{"formula": "WMo2N3", "sg": "P-3m1", "case": "+2% uniaxial strain along [0001]", "xc": "r2SCAN", "calculated band gap [eV]": 0.00}
{"formula": "HfZr2NbO8", "sg": "R-3m", "case": "at 5 GPa", "xc": "PBEsol", "calculated band gap [eV]": 0.00}
{"formula": "MoSSe", "sg": "P6̄m2, No. 187", "case": "uniaxial [11̄00] strain of -2.4%, laterally clamped", "xc": "SCAN", "calculated band gap [eV]": 0.87, "lab value": "MoSSe (Janus 1H monolayer, P3m1): optical gap 1.75 eV (monolayer, 77 K, photoluminescence)"}
{"formula": "Mo6C5", "sg": "C2/m", "case": "+1.6% biaxial strain in the (001) plane", "xc": "LAK", "calculated band gap [eV]": 0.00}
{"formula": "MoNbSe₄", "sg": "P6̄m2, No. 187", "xc": "r2SCAN+rVV10", "calculated band gap [eV]": 0.00}
{"formula": "ordered PbHf₀.₅Ti₀.₅O₃", "sg": "P4/mmm, No. 123", "xc": "r2SCAN+rVV10", "calculated band gap [eV]": 2.00}
{"formula": "LaSbIn2O6", "sg": "R32", "xc": "HSE06", "calculated band gap [eV]": 2.17}
{"formula": "FeNiBi₂", "sg": "Cmmm, No. 65", "case": "under uniaxial strain of +1.2% in the [100] direction", "xc": "PBEsol", "calculated band gap [eV]": 0.00}